Simulation summary

Formula, Space group, Case, Theory, Remark, Computed Eg^dir [eV], experimental value
(110)-oriented chalcopyrite Ga2PAs surface, -, 17.7-Å-thick slab, HSE06@PBE, -, 1.936, "GaP0.5As0.5 (alloy, F-43m): smallest direct gap = 2.04 eV (polycrystal, 1e+17 carriers per cm³, 300 K, electroreflectance)"
alpha-quartz GeO2, P3221, -, AM05, -, 3.113, "band gap = 6.6 eV (hexagonal, quartz type)"
(110)-oriented gallium(III) arsenide surface, -, 14.2-Å-thick slab, HSE06@PBE, -, 1.307, bulk GaAs (F-43m): band gap = 1.43 eV (bulk)
(11-20)-oriented Ca3S2Se surface, P-6m2, 4.0-Å-thick slab, HSE06@PBE, -, 3.741, -
anatase-type ZrO2, I41/amd, "(110) surface, 4.2 Å film", HSE06@PBE, -, 4.768, "bulk ZrO2 (monoclinic, P21/c): smallest direct gap = 5.3 eV (electron energy loss spectroscopy)"
(11-20)-oriented ZnMgSSe surface, P3m1, 8.1-Å-thick slab, LDA, -, 2.400, -
ZnMg2O3, Immm, -, HSE06, -, 4.990, -
GaInSe3, R3m, "2D slab, 1-layer slab", HSE06, -, 1.210, -
boron nitride, P-6m2, "2D slab, 2-layer-thick film", LDA, -, 4.420, "BN (hexagonal (h-BN), P63/mmc): smallest direct gap = 6.45 eV (film, doped, 300 K, photocurrent excitation spectroscopy)"
(100)-oriented orthorhombic zinc silicon nitride surface, -, 5.2-Å-thick slab, HSE06@PBE, -, 3.760, -
stishovite (SiO2), P42/mnm, -, SCAN, -, 6.405, "optical gap = 8.75 eV (single crystal, 290 K, optical absorption threshold)"
CaMg2Bi2, P-3m1, "(0001) surface, 15.2 Å film", HSE06@PBE, -, 1.240, -
(10-10)-oriented wurtzite zinc telluride surface, P63mc, 11.1-Å-thick slab, HSE06@PBE, -, 2.558, "ZnTe (P63mc): band gap = 2.3 eV (nanostructure, micro-photoluminescence of single nanowires at room temperature)"
(11-20)-oriented aluminium oxide surface, R-3, 4.8-Å-thick slab, LDA, -, 3.449, bulk Al2O3 (R-3c): band gap = 8.8 eV
SiGeO4, C2221, -, HSE06, -, 6.111, -
InRbBr4, P21/c, -, HSE06@PBE, -, 3.054, -
Zr2N2O, -, "film with its surfaces parallel to the (001) planes, ~8 Å thick, indexed on the ordered crystal's axes", AM05, -, 2.008, -
Hf2TiS6, C2/m, -, GLLB-SC, -, 1.237, -
1T-tin(IV) selenide, -, "2D slab, 2-layer-thick film", LDA, -, 0.797, "bulk SnSe2 (CdI2 type, P-3m1): smallest direct gap = 1.62 eV (single crystal, 300 K, forbidden direct transitions, optical absorption edge)"
2H-molybdenum ditelluride, -, "2D slab, 3-layer-thick film", HSE06@PBE, -, 1.550, bulk MoTe2 (P63/mmc): smallest direct gap = 1.06 eV (spectroscopic ellipsometry)
(11-20)-oriented Al5PAs4 surface, R3m, 8.0-Å-thick slab, PBE+D3(BJ), -, 1.480, -
scotlandite (lead(II) sulfite), -, -, PBEsol, -, 3.221, -
(11-20)-oriented Al2InP3 surface, P3m1, 6.0-Å-thick slab, HSE06@PBE, -, 1.380, -
(0001)-oriented ilmenite-type zinc metatitanate surface, -, 14.1-Å-thick slab, PBE, -, 3.146, bulk ZnTiO3 (R-3): band gap = 3.1 eV
(010)-oriented Cd3MgO4 surface, Amm2, 8.6-Å-thick slab, LDA, -, 0.770, -
(11-20)-oriented Hg2STe surface, R3m, 6.6-Å-thick slab, AM05, -, 1.194, -
(10-10)-oriented ZnSiCl6 surface, R-3, 5.3-Å-thick slab, PBE, "doubtful: the cells may differ in a second way, such as a distortion that only some of them made, so their differences needn't come from the stated change", 2.700, -
titania, -, "film with its surfaces parallel to the (100) planes, t ≈ 9 Å, outermost O atoms replaced with S", PBE, -, 0.196, -
(11-20)-oriented ZrSiC2 surface, P3m1, 6.6-Å-thick slab, PBE0@PBE, -, 1.542, -
Zn2SSe, P63mc, -, HSEsol, -, 2.385, -
wurtzite MgTe, P63mc, "(11-20) surface, 20.5 Å film", HSE06, -, 3.375, "bulk MgTe (β, wurtzite, P63mc): band gap = 3.49 eV (direct)"
SnBiSbTe4, R3m, "sheet, 2 layers", HSE06, -, 0.693, -